Computed values

We ran PET-OMat-S (machine-learned potential) on monoclinic ordered Ge$_{0.75}$Si$_{0.25}$O$_2$ [P2, no. 3] (-0.5% equibiaxial strain in (001)) and found that its V/N is 9.0 Å^3/atom.

When rhombohedral RuBiFe$_2$O$_6$ [R3, no. 146] is calculated with PET-OMat-S (machine-learned potential) (remark: not the ground state), the elastic constant C$_{44}$ is 34.60 GPa.

When In3GaAsBi3 [Pmm2] (on the lattice of In3GaAsSb3) is calculated with DFT (PBEsol), the mean nearest-neighbour (NN) spacing is 2.701 Å and the average Bi-site bond length (4 nearest neighbors) is 2.792 Å.

When monoclinic cadmium metastannate (CdSnO$_3$) [C2/m, no. 12] (+0.8% equibiaxial strain in (100)) is calculated with MACE-MPA-0 (machine-learned potential), the strain-induced change in total energy is 0.716 meV per atom and the average in-plane normal stress (+ tensile, − compressive) is 0.996 GPa.

We ran DFT (LDA) on MoTiCN [P4/mmm] and found that its mean density of states in a window of roughly ±0.2 eV centred on E$_F$ is 0.496 states/eV per atom and its average Fermi velocity is 6.255 10⁵ m/s.

When tetragonal MgSnO$_2$ [I4mm, no. 107] is calculated with LAK (remark: doubtful: it includes the strain energy of another functional's geometry), the ΔH$_f$ is -2.09 eV/atom.

We ran DFT (PBE) on an atomically thin sheet of gallium telluride (GaTe) and found that its CBM depth below vacuum is 3.62 eV.

We ran DFT (PBE) on tetragonal LaYPt$_4$Ga$_4$ [P4mm, no. 99] (+2% equibiaxial strain in (001)) (remark: doubtful: it includes the strain energy of another functional's geometry) and found that its strain-induced change in total energy is -2.353 meV per atom.

When 2H-silicon is calculated with DFT (PBE), the G$_{VRH}$ is 61.24 GPa, the VRH-averaged elastic modulus E is 149.3 GPa, the energy relative to the diamond cubic phase is 11.36 meV per atom, the Poisson's ratio (Voigt–Reuss–Hill average) is 0.219 and the empirical-model Hv is 9.247 GPa. Experiment gives Si (Fd-3m) a shear modulus of 68.9 GPa, a Young's modulus of 160 GPa (298 K) and a Poisson's ratio of 0.28 (298 K). Experiment gives Si (diamond, Fd-3m) a Knoop hardness of 1150 kgf/mm² (300 K).

We ran DFT (PBEsol) on tetragonal Ni$_2$Al$_5$ [I4/mmm, no. 139] (uniaxially strained by -1.2% along [110]) and found that its average transverse strain is 0.409 %.

We ran DFT (PBE) on cubic manganese aluminum (MnAl) [Pm-3m, no. 221] (remark: not the ground state) and found that its highest spin moment of any atom is 2.227 Bohr magnetons. Experimentally, MnAl (τ, P4/mmm) has an ordered moment of 1.94 μB (for Mn).

We ran PET-OMAD-S (machine-learned potential) on cubic HfFeSe [F-43m, no. 216] (uniaxially strained by +2.4% along [111]) and found that its strain-induced change in total energy is 3.768 meV per atom and its uniaxial stress (tension positive) is 3.180 GPa.

When TaSbS5 [I4mm] is calculated with DFT (PBE), the calculated density is 2.925 g/cm³, the mean nearest-neighbour (NN) spacing is 2.372 Å, the a-axis lattice constant is 6.151 Å, the unit-cell parameter c is 13.89 Å and the average S-site bond length (2 nearest neighbors) is 2.597 Å.

When rhombohedral GaSbSeTe$_2$ [R3m, no. 160] is calculated with PBE+D3(BJ), the mean density of states in a window of roughly ±0.2 eV centred on E$_F$ is 0.179 states/eV per atom.

When orthorhombic LaMnCu [Imma, no. 74] is calculated with MACE-MPA-0 (machine-learned potential) (remark: not the ground state), the G$_{VRH}$ is 16.52 GPa and the VRH-averaged elastic modulus E is 45.15 GPa.

We ran DFT (PBEsol) on hexagonal Zr$_2$TiC [P6$_3$/mmc, no. 194] (-0.8% equibiaxial strain in (0001)) and found that its mean density of states in a window of roughly ±0.2 eV centred on E$_F$ is 0.625 states/eV per atom, its strain-induced change in total energy is 2.185 meV per atom and its average in-plane normal stress (+ tensile, − compressive) is -2.483 GPa.

We ran r²SCAN+D3(BJ) on hexagonal MoReS$_2$Se$_2$ [P-6m2, no. 187] and found that its V/N is 19.4 Å^3/atom.

We ran DFT (PBE) on tetragonal Zn$_4$PtSeTe$_4$ [P4mm, no. 99] and found that its V/N is 24.2 Å^3/atom.

When trigonal Si$_3$Ge$_2$Sn [P3m1, no. 156] (uniaxially strained by -1% along [0001]) is calculated with CHGNet 0.3.0 (machine-learned potential), the strain-induced change in total energy is 0.293 meV per atom and the uniaxial stress (tension positive) is -0.337 GPa.

We ran rev-vdW-DF2 on CuInAg [I4mm] and found that its V/N is 17.1 Å^3/atom.

When FeCo3PdNi3 [P-4m2] is calculated with SevenNet-0 (machine-learned potential), the lowest zone-centre optic mode frequency (negative when imaginary) is 108.5 cm⁻¹.

When omeiite (OsAs$_2$) is calculated with GW (G0W0 from LDA), the calculated band gap is 0.91 eV. Experimentally, OsAs2 (Pnnm) has an optical gap of 0.9 eV (at 300 K, by optical reflection, on a polycrystal).

We ran rev-vdW-DF2 on monoclinic Mn$_3$GeO$_4$ [Cm, no. 8] (uniaxially strained by +2% along [010]) and found that its maximum distance from Ge to its first-shell neighbors is 1.887 Å and its average transverse strain is -0.795 %.

We ran revPBE on MoSi2-type AlAu$_2$ [I4/mmm, no. 139] and found that its V/N is 17.2 Å^3/atom.

When HgBr [P63mc] is calculated with r²SCAN+D3(BJ), the E − E(I4/mmm) is 398.6 meV per atom.

We ran DFT (PBEsol) on orthorhombic ordered Sn$_{0.5}$Ge$_{0.5}$Se$_{0.5}$Te$_{0.5}$ [Amm2, no. 38] (-0.75% equibiaxial strain in (001)) and found that its V/N is 25.8 Å^3/atom.

We ran vdW-DF2 on orthorhombic NbTiSi$_4$ [F222, no. 22] (under 2.5 GPa pressure) and found that its V/N is 15.2 Å^3/atom.

We ran PET-OMat-S+D3(BJ) (machine-learned potential) on orthorhombic In$_3$P$_2$As [Imm2, no. 44] and found that its ΔH$_f$ is -0.18 eV/atom.

When In8P7As [Cm] (-3% biaxial strain in the (010) plane, other dimensions held) is calculated with GFN1-xTB (tight binding), the strain-induced change in total energy is 24.40 meV per atom and the average in-plane normal stress (+ tensile, − compressive) is -5.186 GPa.

When orthorhombic MoPt$_2$Si$_3$ [Pmc2$_1$, no. 26] (+1% equibiaxial strain in (001)) is calculated with DFT (PBEsol), the V/N is 14.7 Å^3/atom. Experiment gives unstrained MoPt2Si3 (Pmc21) a volume of 14.57 Å³/atom (293 K, diffraction).

We ran DFT (PBEsol) on hexagonal indium(III) telluride (In$_2$Te$_3$) [P6$_1$, no. 169] and found that its calculated band gap is 0.78 eV. In the lab, In2Te3 (α, F-43m) shows a band gap of 1.1 eV (298 K).

We ran DFT (PBE) on monoclinic Re$_3$Mn$_3$Sn$_2$ [Pm, no. 6] (remark: doubtful) and found that its V/N is 15.8 Å^3/atom.